Q: What does rSCAN give for a 2D sheet of 3R-molybdenum ditelluride (space group R3m) (1-layer slab)?
A: The ionization potential is 5.09 eV.
In the lab, MoTe2 (P63/mmc) shows an ionisation energy of 4.9 eV ((0001) face, photoemission).

Task: estimate the GGA-PBEsol result for rutile titanium dioxide(110) (space group P4_2/mnm) (6.4 Å thick layer).
Answer: ionization potential 7.50 eV
Measurements on the (110) surface of TiO2 (P42/mnm) find an ionisation energy of 8.2 eV ((110) face).